DFT results

Task: estimate the DFT (PBE) result for LaV₁₂B₆ (R3̄m, #166).
Answer: net spin moment 0.00 Bohr magnetons per atom

Q: What does LAK give for Na₂PbGeS₄ (C2/m, #12) (remark: doubtful: it includes the strain energy of another functional's geometry)?
A: The formation energy is -0.74 eV atom⁻¹.

Q: What does DFT (PBEsol) give for GeSn₃O₈ (R3m, #160)?
A: The density is 2.894 g cm⁻³, the mean nearest-neighbor separation is 1.832 Å, the cell parameter a is 6.072 Å, the c-axis lattice parameter is 30.01 Å and the Sn-site bond length averaged over the 4 nearest neighbours is 1.909 Å.

Task: estimate the DFT (PBE) result for Rb2Mg2SbBi (P4mm) (-2% uniaxial strain along [001]).
Answer: lowest zone-center optical phonon frequency (negative if imaginary) 55.91 1/cm

Task: estimate the DFT (PBE) result for Zn₂HfO₄ (Fd3̄m, #227).
Answer: average volume per atom 12.0 Å3/atom

Q: What does DFT (PBEsol) give for BiRuAl₂O₆ (R3, #146)?
A: The net spin moment is 0.10 Bohr magnetons per atom.

Task: estimate the DFT (PBE) result for Ag₂In₂IClBr₂ (P4mm, #99).
Answer: average volume per atom 37.3 Å3/atom

Q: What does PBE+D3(BJ) give for Al2GaP3 (Imm2)?
A: The calculated band gap is 1.61 eV.

Task: estimate the DFT (PBEsol) result for W₃Cr₅ (Cmm2, #35).
Answer: average volume per atom 13.1 Å3/atom

Task: estimate the DFT (r2SCAN) result for hexagonal rhenium diboride (at 2 GPa).
Answer: cell parameter a 2.901 Å, c-axis lattice parameter 7.462 Å, density 12.69 g cm⁻³, mean nearest-neighbor separation 1.955 Å, min. Re–1NN distance 2.223 Å and longest Re–neighbour distance in the first coordination sphere 2.254 Å
In experiments on ReB2 (hexagonal, P63/mmc) at ambient pressure, a = 2.9, c = 7.478 Å (powder) and the density is 12.68 g/cm³ (theoretical density).

Task: estimate the PET-OMat-S (machine-learned potential) result for LaIrSi₃ (I4mm, #107) ((001) plane strained biaxially by -3%).
Answer: average volume per atom 17.6 Å3/atom
Measurements on unstrained LaIrSi3 (I4mm) find a volume of 17.99 Å³/atom (diffraction).

Task: estimate the DFT (PBE) result for Ta₃VO₁₀ (Pmm2, #25) (remark: doubtful).
Answer: directional harmonic mean hole mass ⟨1/mh*⟩⁻¹ 2.302 m_0

Q: What does LAK give for SnMoSe₄ (P6̄m2, #187) (at the lattice parameters of SnMoS₄)?
A: The average DOS within approximately ±0.2 eV of the Fermi level is 0.265 states/eV per atom.

Task: estimate the rev-vdW-DF2 result for a two-dimensional structure of InGaSe₂ (under an in-plane biaxial strain of +1.5%) (remark: doubtful).
Answer: electron affinity χ 4.99 eV

Task: estimate the DFT (r2SCAN) result for HfTaTi2O8 (Pmmm).
Answer: net spin moment 0.08 Bohr magnetons per atom

Q: What does DFT (r2SCAN) give for rock salt rubidium hydride?
A: The Hill-averaged shear modulus GH is 8.72 GPa, the polycrystalline Young's modulus (Hill) is 21.03 GPa, the elastic stiffness coefficient c11 is 27.65 GPa, the elastic stiffness coefficient c12 is 4.06 GPa and the elastic stiffness coefficient c44 is 7.11 GPa.

Q: What does DFT (PBE) give for FeNi₅ (P3̄m1, #164) (uniaxially strained by -1.2% along [0001])?
A: The net spin moment is 0.95 Bohr magnetons per atom.

Q: What does DFT (PBEsol) give for cubic perovskite caesium cadmium fluoride (Pm3̄m, #221) ((111) plane strained biaxially by +1%)?
A: The E_strain is 0.870 meV per atom and the mean biaxial stress (tension positive) is 0.869 GPa.

Q: What does DFT (PBE) give for LaYTa₂O₈ (P2, #3)?
A: The calculated band gap is 3.98 eV.

Task: estimate the RPBE result for FeGe2 (Fmmm) (-1% biaxial strain in the (110) plane) (remark: doubtful: the run may have ended in a false, metastable or unconverged electronic or spin state).
Answer: average DOS within approximately ±0.4 eV of the Fermi level 0.409 states/eV per atom and largest on-site spin moment 1.347 μ_B
Measurements on unstrained FeGe2 (I4/mcm) find an ordered moment of 1 μB (for Fe, 4.2 K, approximate).

Q: What does DFT (PBE) give for LaLuAl₂O₆ (Imm2, #44) ((100) plane strained biaxially by -0.5%) (remark: doubtful)?
A: The directional harmonic mean hole mass ⟨1/mh*⟩⁻¹ is 1.029 m_0.

Q: What does DFT-LDA give for rock salt titanium monocarbide (Fm3̄m, #225)?
A: The average DOS within approximately ±0.2 eV of the Fermi level is 0.155 states/eV per atom and the Fermi-surface average of vF is 5.524 10⁵ m/s.

Task: estimate the PET-OMat-S+D3(BJ) (machine-learned potential) result for In₅GaP₆ (P4̄m2, #115).
Answer: Hill-averaged shear modulus GH 33.04 GPa, polycrystalline Young's modulus (Hill) 85.16 GPa, elastic stiffness coefficient c11 118.5 GPa, elastic stiffness coefficient c12 29.49 GPa, elastic stiffness coefficient c13 52.94 GPa and elastic stiffness coefficient c33 96.99 GPa

Task: estimate the DFT (PBE) result for YLuO₃ (P3m1, #156) ((0001) plane strained biaxially by +3.6%) (remark: doubtful).
Answer: mean nearest-neighbor separation 2.275 Å and min. O–1NN distance 2.174 Å